compound & space group & functional & remark & result & measured \\
\hline
NbTeSCl$_{2}$ & Cm & r²SCAN+rVV10 & - & area-normalized exfoliation energy 15.1 meV/Å^2 & - \\
La$_{3}$SbO$_{3}$F$_{3}$ & R-3m & hybrid DFT (HSE06) & - & calculated electronic band gap 1.90 eV & - \\
Be$_{3}$V$_{2}$Ge & P6$_{3}$/mmc & DFT (r2SCAN) & - & bulk modulus B 176 GPa & - \\
Mg2PN3 & Cmc21 & DFT (r2SCAN) & - & r2SCAN high-frequency relative permittivity 3.97 & - \\
Sc$_{5}$Si$_{3}$ & P6$_{3}$/mcm & DFT (r2SCAN) & - & E$_{form}$ -0.81 eV atom⁻¹ & formation enthalpy -719.1 kJ/mol (solute-solvent drop calorimetry at 1473 K) \\
MnMgRbSb$_{2}$ & Cmme & DFT (r2SCAN) & - & E$_{form}$ -0.49 eV atom⁻¹ & - \\
NbMnBr$_{6}$ & P-31m & r²SCAN+U+rVV10 & the magnetic order is undecided & maximum atomic magnetic moment μ$_{max}$ 4.48 Bohr magnetons; μ_0M_s 0.20 T; energetic preference for ferromagnetism over the lowest-lying alternative ordering 0.0 meV per magnetic atom & - \\
K2PtH4 & I4/mmm & DFT (r2SCAN) & - & net magnetic moment μ 0.00 μ_B/atom & - \\